Calculations on the (101) surface of TaFeAs (Pnma) with r²SCAN yield a work function of 4.12 eV.
Calculations on ilmenite (FeO3Ti) with HSE yield a theoretical least direct gap of 2.44 eV, a density of 4.80 g/cm³ and an energy above competing phases of -4 meV/atom. In the lab, it shows a density of 4.5 g/cm³ (ilmenite).
Calculations on Ni3Cu (I4/mmm) with r²SCAN yield a density of 9.31 g/cm³, an energy above competing phases of 41 meV/atom, a cohesive energy of 4.41 eV/atom and a states at Fermi level of 0.83 per eV per atom.
With r²SCAN, we obtain for a (201)-oriented surface of As2CoLa (P4/nmm) a surface energy of 1.01 J/m².
With derived from VASP (r²SCAN) and from the RPA on formation and cohesion (on r²SCAN's orbitals), we obtain for GdFeO3-type O3RuSr an excess of the RPA's formation energy over the functional's of 0.11 eV per atom.
With r²SCAN, we obtain for a (101)-oriented surface of Co3Ga2Sn2 (Immm) a surface energy of 0.98 J/m².
Calculations on PbPo (Fm-3m) with r²SCAN yield a net moment of 0.00 μB per atom.
With HSE, we obtain for BaFSe (C2/m) a theoretical least direct gap of 2.98 eV.
With HSE, we obtain for B4Ru (Pmmn) a theoretical band gap of 0.00 eV.
With r²SCAN+rVV10, we obtain for KS2Sb (C2/c) a bulk modulus of 21 GPa.
With r²SCAN, we obtain for the (111) surface of Ca6NbO8 (Fm-3m) an ionization potential of 3.03 eV.
Calculations on SZr2 (Pnnm) with r²SCAN yield a shear modulus of 70 GPa and a Young's modulus of 180 GPa.
Calculations on BiInS3 (P21/m) with derived from G0W0 from HSE06 yield a widening of HSE06's gap by G0W0 of 0.23 eV.
Calculations on rutile-type O2Si with HSE yield a theoretical band gap of 7.66 eV. Measurements on O2Si (P42/mnm) find an optical gap of 8.75 eV (single crystal, 290 K, optical absorption threshold).
With r²SCAN, we obtain for a (102)-oriented surface of ordered In0.75Al0.25P (I-42m) an ionization potential of 5.58 eV.
Calculations on Ag2CdGeO4 (I-4) with r²SCAN yield a net moment of 0.00 μB per atom.
With r²SCAN, we obtain for a (110)-oriented surface of Ge3NiTh (P2/m) (spin-restricted) a surface energy of 1.14 J/m².
With r²SCAN, we obtain for B6Co21Sn2 (Fm-3m) a volume of 10.0 Å³ per atom.
Calculations on Zr3TiFe8 (R3m) with r²SCAN yield an energy of formation of -0.20 eV per atom.
Calculations on Ac2C2Te (C2/c) with r²SCAN yield a shear modulus of 27 GPa and a Young's modulus of 71 GPa.
Calculations on H8Mg3Rb2 (C2/m) with HSE yield a theoretical band gap of 4.06 eV.
Calculations on B2K2O6Zr (R-3m) with r²SCAN yield a theoretical band gap of 4.14 eV.
Calculations on GeLi2MnO4 (Pmn21) with r²SCAN+U yield a gain of the lowest order found, collinear or not, over the try's own of 0.0 meV per magnetic atom, a gain of a non-collinear order with the crystal held of 0.0 meV per magnetic atom, a gain of a non-collinear order over the lowest collinear one of 0.0 meV per magnetic atom, a gain of a non-coplanar order over the lowest flat or collinear one of 0.0 meV per magnetic atom, a lead of the lowest order, collinear or not, over parallel spins of 4 meV per magnetic atom and a magnetisation with spins free to turn of 0.00 T.
Calculations on P2Zr (Pnma) with r²SCAN yield an energy of formation of -1.08 eV per atom.